{"compound": "TiCo2Cu", "space_group": "P4/mmm", "method": "MACE-MPA-0 (machine-learned potential)", "shear modulus (VRH average) [GPa]": 86.68, "Young's modulus E in the Hill approximation [GPa]": 225.8, "elastic stiffness c11 [GPa]": 266.1, "elastic stiffness c12 [GPa]": 108.3, "elastic stiffness c13 [GPa]": 180.5, "elastic stiffness c33 [GPa]": 282.9}
{"compound": "L12 NbIr3", "method": "vdW-DF-cx", "E_form [eV atom⁻¹]": -0.64}
{"compound": "CrMoP2", "space_group": "P-3m1", "system": "1 + 1 superlattice", "method": "PBEsol+DMFT", "calculated band gap Eg [eV]": 0.00}
{"compound": "Y2Cr2In", "space_group": "Cmmm", "method": "DFT-r2SCAN", "E_form [eV atom⁻¹]": 0.21}
{"compound": "MoPd2", "space_group": "I4/mmm", "method": "optB88-vdW", "cell volume per atom [A^3/atom]": 15.3}
{"compound": "ordered Cr4In0.5Ga0.5", "space_group": "P4/m", "system": "1 + 1 superlattice", "method": "r2SCAN-L", "remark": "not the ground state; doubtful", "optical reflectivity at a wavelength of 589 nm [%]": 64.29, "n(589 nm)": 5.002, "imaginary part of the refractive index at 589 nm": 4.472, "n(193 nm)": 1.577, "imaginary part of the refractive index at 193 nm": 2.406}
{"compound": "hexagonal Cr2N", "lab value": "volume = 9.97 Å³/atom (diffraction)", "method": "PET-OMat-S (machine-learned potential)", "cell volume per atom [A^3/atom]": 9.6}
{"compound": "rhombohedral LaCuO3", "lab value": "a = 5.499, c = 13.217 Å (diffraction)", "method": "DFT-PBEsol", "a [Å]": 5.480, "lattice parameter c [Å]": 13.04, "theoretical density [g/cm3]": 7.361, "mean distance to the closest neighbouring atom [Å]": 2.042, "average distance from La to its 9 nearest neighbors [Å]": 2.617}
{"compound": "Fe2Co4AlGa", "space_group": "P4/mmm", "system": "1 + 1 superlattice", "method": "WC", "average DOS within approximately ±0.4 eV of the Fermi level [states/eV per atom]": 0.465, "spin polarization P close to the Fermi level [%]": -5.61, "maximum site-projected spin moment [Bohr magnetons]": 2.763}
{"compound": "ordered Sn0.5Si0.5O2", "space_group": "Cmmm", "method": "DFT-r2SCAN", "effective mass of electrons [mₑ]": 0.30}
{"compound": "MgAsP", "space_group": "I2_12_12_1", "system": "1 + 1 superlattice", "method": "DFT-HSE06", "cell volume per atom [A^3/atom]": 22.6}
{"compound": "HfNi4Ag", "space_group": "F-43m", "method": "SCAN", "average DOS within approximately ±0.4 eV of the Fermi level [states/eV per atom]": 0.693}